GGA-PBEsol run on Cd3P2 [Pn-3m] finished: ρ_calc = 5.752 g/cm^3, ⟨dNN⟩ = 2.655 Å, lattice constant a = 6.131 Å, average of the 4 shortest interatomic distances from the Cd site = 2.655 Å [lab value: a = 6.06 Å (diffraction); Cd3P2 (tetragonal Zn3P2 type, P42/nmc): density = 5.6 g/cm³ (X-ray)]
GGA-PBE run on BiTe [Fm-3m] finished: lattice constant a = 6.505 Å, ρ_calc = 8.122 g/cm^3, ⟨dNN⟩ = 3.253 Å, shortest Bi–neighbor distance in the first coordination shell = 3.253 Å, distance from Bi to its farthest first-shell neighbor = 3.253 Å [lab value: a = 6.47 Å (halite, 298 K); BiTe (tsumoite, P-3m1): density = 8.16 g/cm³ (measured specific gravity)]
GGA-PBEsol run on NbP [P-6m2] finished: ΔEf = -1.09 eV per atom
GGA-PBE run on orthorhombic ReW2O9 [No. 65], -0.75% uniaxial strain along [100] finished: lattice constant a = 5.365 Å, cell length b = 16.29 Å, lattice parameter c = 3.821 Å, ρ_calc = 6.939 g/cm^3, ⟨dNN⟩ = 1.899 Å, shortest Re–neighbor distance in the first coordination shell = 1.887 Å
GGA-PBE run on tetragonal Al2CuMn [No. 123] finished: ΔEf = -0.25 eV per atom
PBE+D3(BJ) run on rhombohedral LiF2H [No. 166], +2% biaxial strain in the (0001) plane, other dimensions held finished: ΔE vs. the undeformed cell = 1.869 meV per atom, average in-plane stress (tensile positive) = 1.710 GPa
GGA-PBEsol run on hexagonal AlTi [No. 187] (remark: without LO-TO splitting) finished: highest phonon wavenumber at q = 0 (without LO–TO splitting) = 344 1/cm
GGA-PBE run on HfTi3Si4 [Pm], +2% uniaxial strain along [010] finished: average DOS within approximately ±0.2 eV of the Fermi level = 0.295 states/eV per atom, ΔE vs. the undeformed cell = 3.586 meV per atom, uniaxial stress (tension positive) = 3.910 GPa